Cu2 Si2 Sr1 in Fmmm, No. 69 was studied in PET-OMAD-S (machine-learned potential), where its cell volume per atom equals 16.8 Å^3/atom. Experiment gives Cu2 Si2 Sr1 (I4/mmm) a volume of 17.64 Å³/atom (diffraction).

InAl3P4 in P-4m2 was studied in PET-OMat-S+D3(BJ) (machine-learned potential), where its cell volume per atom equals 21.4 Å^3/atom.

Sr2LaAgF8 in I4/mmm was studied in PET-MAD-S 1.6 (machine-learned potential), where its cell volume per atom equals 16.0 Å^3/atom.

Within HSE06, ZnAlBO4 in I-4 is found to have a cell volume per atom of 10.2 Å^3/atom.

Within SevenNet-l3i5 (machine-learned potential), calcium fluorotitanate in Fm-3m, No. 225 is found to have a cell volume per atom of 18.1 Å^3/atom. Measurements on CaTiF6 (R-3m) find a volume of 16.99 Å³/atom (diffraction).

Within r2SCAN+D3(BJ)-ATM, ZrAuCl6 in P-1 is found to have a cell volume per atom of 25.3 Å^3/atom.

Within PET-OMat-S (machine-learned potential), Au5 Ca1 Zn1 in I-4m2, No. 119 is found to have a cell volume per atom of 19.5 Å^3/atom.

Cd2Hg2Se3Te in R3m was studied in PET-OMAD-S (machine-learned potential), where its cell volume per atom equals 29.9 Å^3/atom.

Ga2 La1 Pd1 Si1 in I4mm, No. 107 was studied in PBEsol, where its cell volume per atom equals 19.0 Å^3/atom.

ZrWTi2Si4 in Pm was studied in optPBE-vdW, where its cell volume per atom equals 15.6 Å^3/atom.

Within HSE06, Mn2 Pd1 Zr3 in P4/mmm, No. 123 is found to have a cell volume per atom of 16.9 Å^3/atom.

Cu in Fm-3m (+1% biaxial strain in the (110) plane) was studied in PET-OMat-S (machine-learned potential), where its cell volume per atom equals 11.9 Å^3/atom. When unstrained Cu (Fm-3m) is measured, the volume is 11.60 Å³/atom (diffraction).

Within r2SCAN, Al1 B4 N5 in I-4m2, No. 119 (-2.25% biaxial strain in the (001) plane) is found to have a cell volume per atom of 6.5 Å^3/atom.

Within HSE06, Ga2 N1 P1 in P4/mmm, No. 123 is found to have a cell volume per atom of 13.3 Å^3/atom.

RuPtCoNi5 in P4/mmm was studied in SevenNet-0 (machine-learned potential), where its cell volume per atom equals 11.9 Å^3/atom.

ordered Mg0.25Hg0.75Se0.25Te0.5S0.25 in Pm, No. 6 was studied in r2SCAN, where its cell volume per atom equals 30.9 Å^3/atom.

Fe6AlGaSi4 in I4/mmm was studied in PBEsol, where its cell volume per atom equals 10.6 Å^3/atom.

Au1 Pd2 Sn2 in P-3m1, No. 164 was studied in HSE06, where its cell volume per atom equals 19.7 Å^3/atom.

Within HSE06, Hf1 N3 Ti1 V1 in P3m1, No. 156 (+0.8% biaxial strain in the (0001) plane) is found to have a cell volume per atom of 9.9 Å^3/atom.

Within LDA, Ba2 Cu1 S3 in Immm, No. 71 is found to have a cell volume per atom of 25.1 Å^3/atom.

211 MAX phase Ti2AlC was studied in HISS+SOC, where its cell volume per atom equals 13.5 Å^3/atom.

La1 Na1 Se4 Sr2 in P2/m, No. 10 was studied in PET-OMat-S (machine-learned potential), where its cell volume per atom equals 30.0 Å^3/atom.

Within LDA, As2 Nb1 Si2 Ti1 in P4mm, No. 99 is found to have a cell volume per atom of 15.3 Å^3/atom.

Ge7C in Amm2 (+1.6% biaxial strain in the (001) plane) was studied in SOGGA, where its cell volume per atom equals 19.9 Å^3/atom.